First-principles data

InAl₂P₃ (space group P3m1) by PBEsol => volume 22.0 Å³ per atom
ordered Sc₀.₆Al₀.₄N (space group I4/mmm) by PET-OMAD-S (machine-learned potential) => volume 10.2 Å³ per atom
NbWSe₄ (space group Pmmn) by PBE+D3(BJ) => volume 20.4 Å³ per atom
NbLi (space group Pm-3m) by PBEsol => volume 14.8 Å³ per atom
Ca₉SnGe₂O₃ (space group P3̄m1) by PBE => volume 21.8 Å³ per atom
Co₉Cu (space group Amm2) by PBE => volume 11.0 Å³ per atom
diamond-cubic Ge by WC => volume 23.6 Å³ per atom [observed: volume 22.63 Å³/atom (diffraction)]
Y₃Ag₂ (space group P4/mbm) by PBE => volume 26.2 Å³ per atom
beta-Sn (space group I41/amd) by LDA => volume 26.0 Å³ per atom [observed: volume 27.06 Å³/atom (298 K, diffraction)]
Mn3Ni6InGa2 (space group P-3m1) by PBE => volume 12.8 Å³ per atom
In4AlAs5 (space group I-4m2) by PBEsol => volume 27.1 Å³ per atom
Mg3Au (space group P63/mmc) by PET-MAD-S 1.6 (machine-learned potential) => volume 19.9 Å³ per atom [observed: volume 19.72 Å³/atom (diffraction)]
antiperovskite K₃AuO by LAK => volume 28.9 Å³ per atom [observed: volume 28.78 Å³/atom (diffraction)]
CuInSe₂ (space group R3m) by PET-OMat-S (machine-learned potential) => volume 25.3 Å³ per atom [observed: CuInSe2 (I-42d): volume 24.24 Å³/atom (diffraction)]
In3GaSe4 (space group Cm) by PBE+D3(BJ) => volume 28.1 Å³ per atom
Mg₂GeSiN₄ (space group Pc) by optB88-vdW => volume 11.6 Å³ per atom
NaNbO₃ (space group C2/c) by PBEsol => volume 13.8 Å³ per atom [observed: NaNbO3 (Pbcm): volume 11.88 Å³/atom (diffraction)]
Na₈TiSiO₈ (space group P1) by SevenNet-0 (machine-learned potential) => volume 13.9 Å³ per atom
RuNi₃ (space group Pmmn) by SevenNet-l3i5 (machine-learned potential) => volume 11.5 Å³ per atom
NbVO₅ (space group P2/m) by PBE => volume 16.0 Å³ per atom
InGaSc₂O₆ (space group R3) by MACE-MPA-0 (machine-learned potential) => volume 11.8 Å³ per atom
Y₂InAlO₆ (space group R3) by MACE-MPA-0 (machine-learned potential) => volume 12.7 Å³ per atom
LaSO (space group Cmce) by MACE-MPA-0+D3(BJ) (machine-learned potential) => volume 19.1 Å³ per atom [observed: volume 19.43 Å³/atom (diffraction)]
chalcopyrite MgSiP₂ (space group I4̄2d) by PBE => volume 21.2 Å³ per atom [observed: volume 20.65 Å³/atom (diffraction)]